1. Cs2Zn2SnTe4 (C2/m): HSE06 calculated E_g^dir 1.481 eV, m_h* (harmonic average over directions) 0.738 m₀, Hill-averaged shear modulus G_H 12.63 GPa, VRH-averaged elastic modulus E 31.55 GPa, Poisson's ratio (Hill) 0.249, v_L (polycrystal) 2.705 km/s
2. ordered CdSe0.6Te0.4 (Imm2), +1.6% biaxial strain in the (010) plane: PBEsol calculated E_g^dir 0.375 eV [experiment: CdSe0.6Te0.4 (hexagonal, P63mc): band gap 1.55 eV (film, optical absorption)]
3. Ag2ScF5 (Immm), at 6 GPa: r2SCAN calculated E_g^dir 2.050 eV
4. Au2ZnSiSe4 (I-4): HSE06 calculated E_g^dir 0.841 eV
5. ordered Si0.5Sn0.5 (P63mc): DD-PBE0 calculated E_g^dir 0.737 eV
6. boron nitride (P-6m2), at 4.5 GPa: HSE06 calculated E_g^dir 5.701 eV [experiment: BN (hexagonal (h-BN), P63/mmc): smallest direct gap 6.45 eV (film, doped, 300 K, photocurrent excitation spectroscopy)]
7. TeSe2 (C2), -1.5% biaxial strain in the (010) plane: LDA calculated E_g^dir 0.618 eV
8. ordered Sc0.4In0.6N (Imm2): HSE06 calculated E_g^dir 1.945 eV
9. Sr2ZnNAs (P21/m), on the lattice of Ba2ZnNAs: DD-RSH-CAM calculated E_g^dir 1.145 eV
10. BaTl2Te4 (P4/nbm): HSE06 calculated E_g^dir 0.340 eV
11. spinel ZnGa2O4 (Fd-3m), +3% uniaxial strain along [110], other dimensions held: r2SCAN calculated E_g^dir 3.085 eV
12. Be2HgSSe2 (Cmc21): HSE06 calculated E_g^dir 2.854 eV
13. LaSi2NbO8 (I-4m2): DD-r2SCANH calculated E_g^dir 4.628 eV
14. Be4IrIn (F-43m): r2SCAN calculated E_g^dir 1.024 eV
15. MgCd2WO6 (R3): r2SCAN+D3(BJ)-ATM calculated E_g^dir 3.095 eV
16. InPS4 (I222): LDA calculated E_g^dir 1.965 eV [experiment: InPS4 (I-4): band gap 3.44 eV]